Compound	Symmetry	Case	Functional	Remark	Result	measured
MnFe3PdNi3	P4mm	-	GGA-PBE	-	lattice constant a 2.620 Å; c-axis length 14.26 Å; ρ_calc 8.568 g/cm3; average nearest-neighbor distance 2.534 Å; shortest Pd nearest-neighbour distance 2.620 Å; maximum distance from Pd to its first-shell neighbors 2.737 Å	-
NiLiP₂O₇	C2	-	SevenNet-0 (machine-learned potential)	-	volume per atom 11 Å³/atom	-
Se	Pmma	(100) in-plane biaxial strain of +2.4%, no out-of-plane cell relaxation	DFT-LDA	-	electronic DOS in a window of about ±0.2 eV centered on the Fermi energy 0.501 states/eV per atom; strain energy 12.22 meV per atom; average of the two in-plane principal stresses (tension taken as positive) 3.690 GPa	-
wurtzite BP	P63mc	-0.5% biaxial strain in the (0001) plane	GGA-PBE	-	volume per atom 12 Å³/atom	unstrained BP (F-43m): volume = 11.68 Å³/atom (diffraction)
Ga3PAs2	P3m1	-	GFN1-xTB (tight binding)	-	arithmetic mean of the Voigt and Reuss shear moduli 30.52 GPa; Hill-averaged Young's modulus 78.40 GPa; elastic stiffness coefficient c11 106.1 GPa; elastic stiffness coefficient c12 43.89 GPa; elastic stiffness coefficient c13 33.49 GPa; elastic stiffness coefficient c33 111.6 GPa	-
NiPt₇Ge₄Si₄	Pm	under biaxial strain of +1.5% in the (001) plane	AM05	-	electronic DOS in a window of about ±0.4 eV centered on the Fermi energy 0.284 states/eV per atom	-
Ti₂AlLiO₆	Pmm2	-	r²SCAN	-	lattice constant a 3.301 Å; unit cell dimension b 8.499 Å; ρ_calc 2.921 g/cm3; average nearest-neighbor distance 1.795 Å	-
ordered GaSe₀.₇₅S₀.₂₅	P3m1	-	HSE	-	computed VBM–CBM gap 1.8 eV	-
ordered InGa₀.₅Al₀.₅S₃	Cm	under biaxial strain of +3% in the (010) plane	GGA-PBEsol	-	hole eff. mass (directional harmonic avg.) 0.706 mₑ; strain energy 7.944 meV per atom; average of the two in-plane principal stresses (tension taken as positive) 2.021 GPa	-
B₄N₃P	Pmm2	-	DFT-LDA	-	CBM effective mass 0.29 mₑ	-
ordered In₀.₅Al₀.₅Sn₂C	P6̄m2	-	rVV10	-	total DOS at the Fermi energy 0.325 states/eV per atom	-
Co₉NbTa₂	P4/mmm	under 15 GPa	GGA-PBE	-	electronic DOS in a window of about ±0.4 eV centered on the Fermi energy 0.997 states/eV per atom	-
rhombohedral perovskite NbKO₃	-	+1% [112̄0] uniaxial strain	MACE-MPA-0 (machine-learned potential)	-	volume per atom 14 Å³/atom	unstrained NbKO3 (P4mm): volume = 12.98 Å³/atom (diffraction)
HgCd₂F₆	P3̄m1	-	SevenNet-l3i5 (machine-learned potential)	-	elastic stiffness coefficient c44 32.64 GPa; Poisson's ratio (Hill) 0.387; vL (polycrystal) 4.184 km s⁻¹; polycrystalline shear wave velocity 1.796 km s⁻¹; Debye temperature derived from elastic moduli 249.3 K	-
VScAs₂	R3̄m	(0001) in-plane biaxial strain of +1.6%, no out-of-plane cell relaxation	PET-OMat-S (machine-learned potential)	-	strain energy 5.258 meV per atom; average of the two in-plane principal stresses (tension taken as positive) 2.795 GPa	-
PbBr2	Pnma	+2% uniaxial strain along [100]	DFT-LDA	-	computed VBM–CBM gap 2.3 eV	-
Cu₂PdCo₃	P3m1	-	MACE-MPA-0 (machine-learned potential)	without LO-TO splitting	highest-frequency Γ mode without LO–TO splitting 250 1/cm	-
FeCo2	C2/m	+0.75% uniaxial strain along [001]	GGA-PBEsol	-	magnetization M 1.9 μ_B/atom	-
GaPtRuMn	F4̄3m	-	GGA-PBE	-	volume per atom 14 Å³/atom	-
NaLaOS	P4/nmm	-	GGA-PBE	doubtful	hole eff. mass (directional harmonic avg.) 0.804 mₑ	-
MgTiO3	P4mm	-	LDA+U	-	CBM effective mass 0.54 mₑ	-
TlI	-	sheet, +6% biaxial strain in its plane	PBE0@PBE	-	ionisation energy 6.5 eV	-
ordered Si₀.₅Ge₂.₅P₄	Pm	-	PET-MAD-S 1.6 (machine-learned potential)	-	min. optical phonon freq. at Γ (imag. as negative) -130.7 1/cm	-
NbLiO₃	Pm3̄m	-	PET-OMat-S (machine-learned potential)	without LO-TO splitting	highest-frequency Γ mode without LO–TO splitting 531 1/cm	NbLiO3 (R-3): highest zone-centre phonon = 738 cm⁻¹ (powder, Raman scattering)